DFT results

K5NaSe3 in P-62m, same cell size and shape as K5AgSe3 by DFT-HSE06 => theoretical lowest direct bandgap 2.131 eV
ZrPtS2Se2, sheet, uniaxially strained by +4.5% along a shortest lattice vector by WC (remark: doubtful) => conduction band minimum below the vacuum level 5.32 eV
VSnS3Se in P3m1 by PBE+rVV10L => average DOS within approximately ±0.2 eV of the Fermi level 0.263 states/eV per atom, degree of spin polarisation around EF 86.96 %, largest atomic spin magnetic moment 1.142 μ_B
Pb3HfTi2O9 in Pm by DFT-PBEsol => E_f -2.49 eV/atom
SrCu2Sb2 in P4/nmm, -0.5% (001) biaxial strain by revTPSS => theoretical bandgap energy 0.00 eV; vs experiment: unstrained SrCu2Sb2 (P4/nmm): band gap = 0 eV (a metal, no gap)
Al3P2As in P3m1 by DFT-PBE => c13 38.87 GPa, c33 153.9 GPa, c44 39.25 GPa, Poisson's ratio νH in the Hill approximation 0.258, hardness (Vickers, empirical estimate) 6.714 GPa, polycrystalline longitudinal sound velocity 7.011 km s⁻¹
Mg2PbSi in P6_3/mmc by MACE-MPA-0 (machine-learned potential) => atomic volume 25.7 Å³ per atom
LaHfNO2 in Pmma, external pressure of 3 GPa by DFT-r2SCAN => longest O–X distance (X = first-shell neighbor) 2.134 Å, change in cell volume -1.550 %
ordered MnP0.5As0.5 in Pmn2_1 by MACE-MPA-0 (machine-learned potential) (remark: without LO-TO splitting) => maximum zone-center phonon frequency (no LO-TO splitting) 332 1/cm
ordered Sr1.5Ca0.5NiO3 in Cm by PBE+U => theoretical band gap on the k-point mesh, which may exceed the true gap (0 if below 0.1 eV) 2.54 eV
Lu4PdGe8 in Pmm2, external pressure of 2.5 GPa by DFT-PBEsol => average DOS within approximately ±0.4 eV of the Fermi level 0.342 states/eV per atom
rutile titanium dioxide, -0.75% (001) biaxial strain by Buckingham (force field) (remark: without LO-TO splitting) => maximum zone-center phonon frequency (no LO-TO splitting) 892 1/cm; vs experiment: unstrained TiO2 (rutile, P42/mnm): highest zone-centre phonon = 826 cm⁻¹ (Raman)